DFT results

MgCd2SSe2 [Cmc21], Bi substituting for Se, 1 in 12 / SCAN0 (remark: doubtful) / calculated maximum gap around the Fermi energy: 1.527 eV / calculated electronic gap between occupied and empty levels: 1.527 eV
TiFeTe [F-43m], neutral Te-on-Fe antisite, 48-atom cell / HSE06 / calculated maximum gap around the Fermi energy: 0.943 eV / calculated electronic gap between occupied and empty levels: 0.943 eV
cubic AlHfLiPt [F-43m], zinc-for-aluminum substitution, substitution level 1/8 / DD-RSH-CAM / calculated maximum gap around the Fermi energy: 1.343 eV / calculated electronic gap between occupied and empty levels: 0.000 eV / largest local magnetic moment (spin contribution): 0.091 μ_B
LiC2HO2 [P-1] / PBEsol / calculated maximum gap around the Fermi energy: 3.109 eV / calculated electronic gap between occupied and empty levels: 3.109 eV
trigonal Ba2F6Mg [P-3m1] / GW (G0W0 from r2SCAN) / calculated maximum gap around the Fermi energy: 11.06 eV / calculated electronic gap between occupied and empty levels: 11.06 eV
chalcopyrite MgP2Si [I-42d], chlorine-for-phosphorus substitution, substitution level 1/32 / HSE06 / calculated maximum gap around the Fermi energy: 1.127 eV [measured: undoped MgP2Si (I-42d): band gap 2.2 eV]
trigonal Hf4S9SeZr [P3m1], neutral hafnium interstitial, 60-atom simulation cell / rMS-RPBEl / calculated maximum gap around the Fermi energy: 0.352 eV / calculated electronic gap between occupied and empty levels: 0.000 eV
rhombohedral Ga2SSe [R-3m], neutral gallium on the sulfur site, 32-atom simulation cell / HSE06+D3(BJ) / calculated maximum gap around the Fermi energy: 0.348 eV / calculated electronic gap between occupied and empty levels: 0.000 eV
Mg2Zn2S3Se [Pm], neutral Mg vacancy (next to 4 S), 32-atom cell / revPBE0 / calculated maximum gap around the Fermi energy: 3.184 eV / calculated electronic gap between occupied and empty levels: 0.659 eV / M_tot per cell: 2 μ_B / largest local magnetic moment (spin contribution): 0.468 μ_B
LuScS2Br2, neutral Lu-on-Sc antisite in a sheet, 36-atom cell / HSE06 / calculated maximum gap around the Fermi energy: 3.459 eV / calculated electronic gap between occupied and empty levels: 3.459 eV
monoclinic AlAs2Ga2P [Cm] / DD-r2SCANH / calculated maximum gap around the Fermi energy: 2.121 eV / calculated electronic gap between occupied and empty levels: 2.121 eV
monoclinic Si [P2_1/m], neutral single vacancy (site 3 of 9), 36-atom simulation cell / HSE06 (remark: doubtful: the cell, or its vacuum, may be too small for this result) / calculated maximum gap around the Fermi energy: 1.178 eV / calculated electronic gap between occupied and empty levels: 1.178 eV [measured: undoped Si (Fd-3m): band gap 1.1 eV (bulk)]
orthorhombic CSi [Amm2], neutral silicon on the carbon site (next to 2 C), 48-atom simulation cell / HSE06 / calculated maximum gap around the Fermi energy: 1.056 eV / calculated electronic gap between occupied and empty levels: 1.056 eV [measured: undoped CSi (4H, P63mc): band gap 3.26 eV (below 5 K)]
MgZn3Te4 [Amm2], Cu substituting for Zn (site 2 of 2), 1 in 12 / r2SCAN+D3(BJ) / calculated maximum gap around the Fermi energy: 1.764 eV / calculated electronic gap between occupied and empty levels: 0.000 eV [measured: undoped MgZn3Te4 (alloy, F-43m): band gap 2.4 eV (UV-vis-NIR transmittance)]
tetragonal Cl4Fr2Mn [I4/mmm], oxygen-for-chlorine substitution (next to 2 Mn), substitution level 1/16 / DSH / calculated maximum gap around the Fermi energy: 5.125 eV / calculated electronic gap between occupied and empty levels: 5.125 eV / M_tot per cell: 1 μ_B / largest local magnetic moment (spin contribution): 4.665 μ_B
monoclinic AgCNO [P2_1/m] / HSE06+D3(BJ) / calculated maximum gap around the Fermi energy: 3.332 eV / calculated electronic gap between occupied and empty levels: 3.332 eV